A (11-20)-oriented surface of Li₃As (P6/mmm) (d_slab = 6.8 Å) was studied in HSE06@PBE, where its theoretical E_gap equals 1.2 eV.
Within PBEsol, CuCa₂ (Pnma) is found to have a theoretical E_gap of 0.0 eV.
Experimentally, WSSe (P3m1) has an optical gap of 1.9 eV (film, 1 layer, 0 K, photoluminescence). WSSe (Cm) was studied in r2SCAN+D3(BJ), where its theoretical E_gap equals 1.1 eV.
The (11-20) surface of GaAlNP (P3m1) (8.6 Å film) was studied in HSE06, where its theoretical E_gap equals 1.9 eV.
Experimentally, bulk Ga0.5In0.5Sb (alloy, F-43m) has a band gap of 0.34 eV. The (11-20) surface of CuPt-ordered InGaSb2 (R3m) (4.5 Å film) was studied in PBEsol, where its theoretical E_gap equals 1.0 eV.
The (11-20) surface of MgCdSTe (R3m) (4.3 Å film) was studied in HSE06, where its theoretical E_gap equals 3.5 eV.
ordered Sc₀.₇₅Al₀.₂₅N (R-3m) was studied in r²SCAN, where its theoretical E_gap equals 0.6 eV.
Within r²SCAN, AlIn2N3 (Cmc21) is found to have a theoretical E_gap of 1.4 eV.
Measurements on InSe (layered, R3m) find a band gap of 1.25 eV (few layers, 300 K, photocurrent spectroscopy). Within r2SCAN+D3(BJ), a sheet of monoclinic InSe (C2/m) (3 layers) is found to have a theoretical E_gap of 1.7 eV.
ordered CoNiAs₀.₅P₁.₅ (Pmm2) was studied in PBEsol, where its theoretical E_gap equals 0.0 eV.
A (11-20)-oriented surface of R8 Ge (12.5 Å film with H-terminated surfaces) was studied in r²SCAN, where its theoretical E_gap equals 0.5 eV.
Experiment gives bulk Sb2SeTe2 (R-3m) a band gap of 0.34 eV (296 K, optical transmission). A sheet of Sb2SeTe2 (R3m) (2 layers) was studied in PBE+D3(BJ), where its theoretical E_gap equals 0.4 eV.
Within HSE06@PBE, the (010) surface of Mg2CdO3 (Immm) (6.7 Å film) is found to have a theoretical E_gap of 3.4 eV.
Measurements on PbTe (Fm-3m) find a band gap of 0.3 eV (298 K). Within HSE06@PBE, rock-salt PbTe (Fm-3m) is found to have a theoretical E_gap of 1.1 eV.
Within PBEsol, a (100)-oriented surface of ordered Mg₀.₆Zn₀.₄O (C2/m) (d_slab = 4.3 Å) is found to have a theoretical E_gap of 0.0 eV.
Sn₂KSiP₃ (Pmc2₁) was studied in PBE0@PBE, where its theoretical E_gap equals 2.3 eV.
Within PBEsol, Hf₃La₄O₁₂ (R-3) is found to have a theoretical E_gap of 4.3 eV.
Within HSE06@PBE, the (010) surface of Ba2LaTaO6 (C2/m) (6.1 Å film) is found to have a theoretical E_gap of 3.7 eV.
Measurements on bulk NbAs (I41md) find a band gap of 0 eV (metallic, no gap). A (100)-oriented surface of NbAs (I4₁md) (d_slab = 8.6 Å) was studied in PBE, where its theoretical E_gap equals 0.0 eV.
Experiment gives bulk Si (diamond, Fd-3m) a band gap of 1.17 eV. Within HSE06, a (001)-oriented surface of Si (C2/m) (11.1 Å film with H-terminated surfaces) is found to have a theoretical E_gap of 1.8 eV.
Within HSE06@PBE, a (110)-oriented surface of thortveitite-type Cd₂As₂O₇ (d_slab = 16.7 Å) is found to have a theoretical E_gap of 3.3 eV.
Within PBEsol, Fe₂GeS₂Se (Pc) is found to have a theoretical E_gap of 0.3 eV.
Experiment gives bulk PdSeS (PdS2 type) a band gap of 0.65 eV. A (001)-oriented surface of PdSeS (P2₁/c) (d_slab = 8.7 Å) was studied in PBEsol, where its theoretical E_gap equals 0.0 eV.
Within HSE06@PBE, a (11-20)-oriented surface of Al₂CS (R3m) (d_slab = 10.4 Å) is found to have a theoretical E_gap of 1.8 eV.